Simulation summary

ordered In0.5Ga0.5Sb (space group P3m1, No. 156)
functional: r2SCAN+rVV10
remark: without LO-TO splitting
top optical phonon: 211 cm-1

TaCrC2 (space group P4/mmm), on the lattice of TaMoC2
functional: optB86b-vdW
net moment: 0.57 μB/atom

Cs3CuO (space group P6_3/mmc, No. 194), uniaxial strain ε = +1% along [1-100]
functional: AM05
volume: 41.2 Å³/atom

thiospinel MgCr2S4, under 5 GPa
functional: AM05
volume: 17.5 Å³/atom

Ta2NbMoSe8 (space group Imm2, No. 44), +1.2% (010) biaxial strain
functional: PBE+D3(BJ)
lattice constant a: 3.431 Å
lattice constant b: 25.09 Å
lattice constant c: 5.944 Å
density: 7.675 g/cm³
mean distance to the nearest neighbour: 2.579 Å
shortest distance from Mo to its first shell of neighbours: 2.554 Å

ordered PbGe0.25Sn0.75 (space group P2, No. 3)
functional: rVV10
volume: 39.1 Å³/atom

TaMoS4 (space group P-6m2, No. 187), -1.2% (0001) biaxial strain
functional: LDA
density of states within about 0.2 eV of the Fermi level: 0.392 states/eV per atom

TaVO4 (space group P21/c)
functional: PBEsol
volume: 10.9 Å³/atom

ordered CdTe0.5Se0.5 (space group P-4m2, No. 115), -3% (001) biaxial strain
functional: bond-order (force field)
remark: without LO-TO splitting
top optical phonon: 225 cm-1

YScO3 (space group R3c, No. 161)
functional: WC
calculated band gap: 4.57 eV
experiment: YScO3 (phase not stated): band gap = 5.8 eV (film, co-sputtered on Ge)

Sb10Te3 (space group R-3m), +3% biaxial strain in the (0001) plane
functional: PBE
density of states within about 0.4 eV of the Fermi level: 0.227 states/eV per atom

demicheleite-(I) (BiSI), uniaxial strain ε = -1.5% along [010]
functional: PET-OMAD-S+D3(BJ) (machine-learned potential)
volume: 27.2 Å³/atom
experiment: unstrained BiSI (Pnma): volume = 29.62 Å³/atom (diffraction)

Ba2ZrPbO6 (space group P4/mmm, No. 123)
functional: WC
remark: doubtful
hole mass (harmonic mean over directions): 1.166 m_e

Si2As2O (space group I4/mmm)
functional: PBE
density of states within about 0.2 eV of the Fermi level: 0.237 states/eV per atom

TlGa2Sb3 (space group I-4m2)
functional: r2SCAN
density of states within about 0.2 eV of the Fermi level: 0.023 states/eV per atom

VPtSe4 (space group C2/m, No. 12), +2.4% (100) biaxial strain
functional: PBE+D3(BJ)
volume: 20.4 Å³/atom

rhombohedral Sb (space group R-3m, No. 166), -2% (10-10) biaxial strain
functional: vdW-DF-C09
energy relative to the unstrained cell: 4.900 meV/atom
mean in-plane stress, positive in tension: -1.397 GPa

In3Ga2P2As3 (space group R3m, No. 160)
functional: MACE-MPA-0 (machine-learned potential)
volume: 26.1 Å³/atom

LiAlS2 (space group P3m1, No. 156), +1.5% (0001) biaxial strain
functional: GW (G0W0@PBE)
calculated band gap: 3.17 eV

In2GaAs3 (space group P3m1, No. 156)
functional: HSE06
calculated band gap: 0.42 eV

NaYV2O6 (space group Pmn2_1, No. 31)
functional: PBE+U
largest spin moment on one atom: 0.980 μB

CuInCl4 (space group P2/m, No. 10)
functional: GLLB-SC
calculated smallest direct gap: 2.623 eV

ilmenite CdSnO3, -1.5% (0001) biaxial strain, out-of-plane dimension fixed
functional: HSE06@PBE
calculated smallest direct gap: 2.926 eV
experiment: unstrained CdSnO3 (ilmenite, R-3): band gap = 3.07 eV

TiPbCSn (space group P3m1, No. 156), under 1 GPa
functional: LDA
density of states within about 0.2 eV of the Fermi level: 0.748 states/eV per atom
spin polarisation near the Fermi level: 9.98 %
largest spin moment on one atom: 0.677 μB

Ga2AlP3 (space group I-4m2, No. 119), keeping the Ga2AlAs3 lattice
functional: r2SCAN
hole mass (harmonic mean over directions): 0.233 m_e
shear modulus (Hill average): 49.10 GPa
Young's modulus (Hill average): 112.0 GPa
elastic constant C11: 123.3 GPa
elastic constant C12: 5.72 GPa

KNbCl6 (space group F-43m, No. 216)
functional: HSE06
calculated band gap: 3.04 eV

CaF2 (space group Fm-3m), +1.5% uniaxial strain along [110], other dimensions held
functional: PBE
lowest optical phonon at the zone centre (negative if imaginary): 220.9 cm⁻¹

tetragonal LaVO4 (space group I41/amd), +3% biaxial strain in the (100) plane, other dimensions held
functional: r2SCAN
energy relative to the unstrained cell: 23.95 meV/atom
mean in-plane stress, positive in tension: 8.062 GPa

LaYO3 (space group P3m1)
functional: PBEsol
calculated smallest direct gap: 4.354 eV

Pb2BiTaO6 (space group Amm2, No. 38)
functional: PBEsol
density: 9.012 g/cm³
mean distance to the nearest neighbour: 2.066 Å
lattice constant a: 8.059 Å
lattice constant b: 6.339 Å
lattice constant c: 6.495 Å
mean distance from the Bi site to its 6 nearest neighbours: 2.317 Å

rock-salt ScS
functional: PBE
density of states within about 0.2 eV of the Fermi level: 0.546 states/eV per atom
mean Fermi velocity: 7.119 10⁵ m/s
shear modulus (Hill average): 53.52 GPa
Young's modulus (Hill average): 136.2 GPa
elastic constant C11: 237.1 GPa
elastic constant C12: 31.23 GPa

CuF2, 2D sheet, biaxial strain ε∥ = +1.2%
functional: r2SCAN
ionization energy: 8.02 eV